Computed values

Task: estimate the rev-vdW-DF2 result for normal spinel Al$_{2}$MgO$_{4}$.
Answer: modulus of elasticity in shear (isotropic) 99.6 GPa, E (polycrystalline average) 254 GPa, isotropic Poisson ratio ν 0.274, C$_{11}$ 264 GPa, C$_{12}$ 149 GPa and C$_{13}$ 149 GPa
Measurements on it find a shear modulus of 110 GPa (spinel, 298 K), a Young's modulus of 271 GPa (spinel, ceramic), a Poisson's ratio of 0.26 (spinel, polycrystal, 293 K), a C11 of 282.9 GPa (spinel, 293 K) and a C12 of 152.6 GPa (cubic spinel, single crystal, 300 K, Brillouin light scattering).